First-principles data

| crystal | symmetry | case | theory | computed minimum direct band gap [eV] | lab value |
|---|---|---|---|---|---|
| Sr2NF(11-20) slab | R-3m, no. 166 | film thickness 3.8 Å | PBE0@PBE | 1.976 | - |
| MgZnO2(010) slab | Pmc21, no. 26 | film thickness 16.8 Å | HSE06@PBE | 3.435 | MgZnO2 (alloy, P63mc): band gap 4.5 eV (film) |
| Ga2TeSe | R3m, no. 160 | - | PBE0@PBE | 1.308 | GaTe0.5Se0.5 (alloy, monoclinic, C2/m): band gap 1.8 eV (nanostructure, photoluminescence) |
| In2PAs | P3m1, no. 156 | - | HSE03 | 0.518 | - |
| BiCuSeO | P4/nmm | (100) surface, 9.7 Å film | DFT-HSE06 | 0.709 | - |
| Ga3Al2As4Sb | Imm2 | (010) surface, 8.3 Å film | PBE0 | 2.285 | - |
| InGaSSe | R3m | sheet, 1 layer | DFT (LDA) | 2.069 | - |
| Ga4AlN5(100) slab | I-4, no. 82 | film thickness 14.1 Å | HSE06@PBE | 0.775 | Al0.2Ga0.8N (alloy, P63mc): optical gap 3.88 eV (film, n-type, on sapphire, from transmission cut-off near 320 nm, nominal composition, optical transmission) |
| SnSiGe2(11-20) slab | P3m1, no. 156 | 8.3 Å thick hydrogen-passivated film | DFT-PBE | 1.440 | - |
| Ga4AlP5(010) slab | Imm2, no. 44 | film thickness 9.7 Å | HSE06@PBE | 2.262 | - |
| CuPt-ordered GaAlAs2 | R3m | (11-20) surface, 10.1 Å film | HSE06@PBE | 1.767 | - |
| MoSeTe | P-3m1 | sheet, 3 layers | GLLB-SC | 1.499 | - |
| stishovite (SiO2) | P42/mnm, no. 136 | (100) surface, film thickness 18.9 Å | HSEsol | 6.470 | bulk SiO2 (P42/mnm): optical gap 8.75 eV (single crystal, 290 K, optical absorption threshold) |
| rock-salt KCl(001) slab | - | film thickness 6.2 Å | DFT-PBE | 5.103 | bulk KCl (Fm-3m): band gap 8.7 eV (single crystal, direct) |
| ZnTe | P63mc, no. 186 | - | HSE06@PBE | 2.265 | ZnTe (F-43m): band gap 2.39 eV (2 K) |
| Lu2Se3(010) slab | Immm, no. 71 | film thickness 5.5 Å | PBE0@PBE | 3.669 | - |
| SnGeSeTe | Pmc21 | sheet, 3 layers | PBE0@PBE | 1.855 | - |
| In3GaSb4(010) slab | Cm, no. 8 | film thickness 9.2 Å | vdW-DF-cx | 0.773 | - |
| trigonal Te | - | - | DFT-HSE06 | 0.597 | band gap 0.33 eV |
| SnSi3(100) slab | Pmn21, no. 31 | 6.0 Å thick hydrogen-passivated film | DFT-r2SCAN | 1.642 | - |
| BeZnS2(11-20) slab | R3m, no. 160 | film thickness 9.0 Å | DFT-HSE06 | 4.173 | - |
| Sn2PtS3Se3 | Cm | sheet, 2 layers | DFT-PBE | 1.190 | - |
| ε-Bi2O3(001) slab | Pccn, no. 56 | film thickness 8.4 Å | DFT-PBE | 1.788 | bulk Bi2O3 (β, tetragonal, P-421c): band gap 2.58 eV |
| h-MgO(0001) slab | - | film thickness 8.5 Å | DFT-HSE06 | 4.905 | bulk MgO (Fm-3m): band gap 7.8 eV |